Within r²SCAN, K4ZnP2 (space group R-3m, rhombohedral) is found to have a mean electron effective mass of 0.30 electron masses.

In3Al2P3As2 (space group Cm) (+0.75% biaxial strain in the (001) plane) was studied in PET-OMat-S (machine-learned potential), where its energy relative to the unstrained cell equals 0.944 meV/atom and its mean in-plane stress, positive in tension equals 0.797 GPa.

Within PW91, a sheet of GeSb2Te4 (remark: doubtful) is found to have an ionization potential of 4.6 eV.

GaAl2 (space group P-3m1) (-1.2% biaxial strain in the (0001) plane) was studied in DFT-LDA (remark: doubtful: the k-mesh, or the interpolation on it, may be too coarse), where its volume equals 16 Å³ per atom.

Within GGA-PBE, rock-salt VH (space group Fm-3m) is found to have a density of states within about 0.2 eV of the Fermi level of 0.811 states/eV per atom and a mean Fermi velocity of 2.945 10⁵ m/s.

Within PET-OMat-S+D3(BJ) (machine-learned potential), GaBNP (space group P-6m2, hexagonal) (under biaxial strain of +1% in the (0001) plane) is found to have an energy relative to the unstrained cell of 5.300 meV/atom and a mean in-plane stress, positive in tension of 5.212 GPa.

ScCu2InO4 (space group P-3m1, trigonal) was studied in GGA-PBEsol, where its elastic constant C33 equals 366.1 GPa, its elastic constant C44 equals 18.60 GPa, its Poisson's ratio (Hill average) equals 0.366, its longitudinal speed of sound in a polycrystal equals 5.958 km/s, its transverse speed of sound in a polycrystal equals 2.740 km/s and its elastic Debye temperature equals 389.6 K.

NaNb2O5 (space group Cmmm) was studied in MACE-MPA-0 (machine-learned potential), where its highest zone-centre vibration of the computed cell equals 566.4 cm⁻¹.

Cs3TaO8 (space group I-42m) (+1.5% biaxial strain in the (110) plane) was studied in HSE06@PBE, where its calculated smallest direct gap equals 5.504 eV.

Within GGA-PBEsol, a sheet of VSnSe4 (uniaxial strain εyy = -1%, y in-plane and ⊥ shortest lattice vector) is found to have a lattice constant a of 3.487 Å, a lattice constant b of 6.500 Å, a mean distance to the nearest neighbour of 2.523 Å, a height between the outermost atoms of 3.137 Å, a shortest distance from Se to its first shell of neighbours of 2.472 Å and a longest distance from Se to its first shell of neighbours of 2.703 Å.

Within GGA-PBEsol, Cu2ZnSnO4 (space group P-3m1, trigonal) ((0001) biaxial strain, ε∥ = +2.25%, ε⊥ = 0) is found to have a mean distance to the nearest neighbour of 1.900 Å, a shortest distance from O to its first shell of neighbours of 1.769 Å and a longest distance from O to its first shell of neighbours of 1.885 Å.

TiNbSi4 (space group F222, orthorhombic) (under uniaxial strain of +0.75% in the [001] direction) was studied in GGA-PBEsol, where its volume equals 14 Å³ per atom.

Ca3Hf3Al2C2 (space group P-4m2, tetragonal) was studied in PET-OMat-S (machine-learned potential), where its volume equals 21 Å³ per atom.

Within GW (G0W0 from LDA), CaH2O2 (space group P-3m1) (-0.75% biaxial strain in the (0001) plane) is found to have a calculated band gap of 7.0 eV.

Sn5C3 (space group P-43m) was studied in DFT-LDA (remark: without LO-TO splitting), where its highest zone-center phonon frequency equals 499 cm⁻¹.

α-Sr2VO4 (space group I4/mmm) (+0.75% biaxial strain in the (110) plane) was studied in r²SCAN, where its volume equals 13 Å³ per atom. Experiment gives unstrained Sr2VO4 (I4/mmm) a volume of 13.22 Å³/atom (diffraction).

B2 silver fluoride (under biaxial strain of -1% in the (001) plane) was studied in SCAN, where its energy relative to the unstrained cell equals 1.335 meV/atom and its mean in-plane stress, positive in tension equals -1.099 GPa.

Within GGA-PBEsol, CaCH2O3Cl (space group C2/m, monoclinic) (under biaxial strain of +1% in the (001) plane) is found to have a longest distance from O to its first shell of neighbours of 1.266 Å and a strain normal to the (001) plane of -0.768 %.

AlInN2 (space group P2/m) (P2/m order with 56% unlike pairs) was studied in GGA-PBEsol, where its calculated band gap equals 1.7 eV. Experiment gives Al0.5In0.5N (alloy, wurtzite, P63mc) an optical gap of 2.56 eV (film, sputtered on sapphire, degenerate n-type 10^20-10^21 cm-3, Burstein-Moss shifted).

SnMgO2 (space group P4mm, tetragonal) was studied in DFT-LDA, where its volume equals 17 Å³ per atom.

magnesium (space group Im-3m, cubic) was studied in GGA-PBE, where its volume equals 23 Å³ per atom. Experiment gives Mg (P63/mmc) a volume of 23.79 Å³/atom (diffraction).

Within r²SCAN+rVV10, La2MnNiO6 (space group Fm-3m) is found to have a largest spin moment on one atom of 2.998 μB. When La2MnNiO6 (double perovskite) is measured, the ordered moment is 3 μB (ceramic, for Mn, neutron diffraction).

Within GGA-PBE, a sheet of MnFeTe2 is found to have a density of states within about 0.2 eV of the Fermi level of 0.609 states/eV per atom, a spin polarisation near the Fermi level of 52.29 % and a largest spin moment on one atom of 2.005 μB.

Within GGA-PBEsol, Ba2SnTiO6 (space group Fm-3m, cubic) (under uniaxial strain of -1% in the [001] direction) is found to have a volume of 13 Å³ per atom.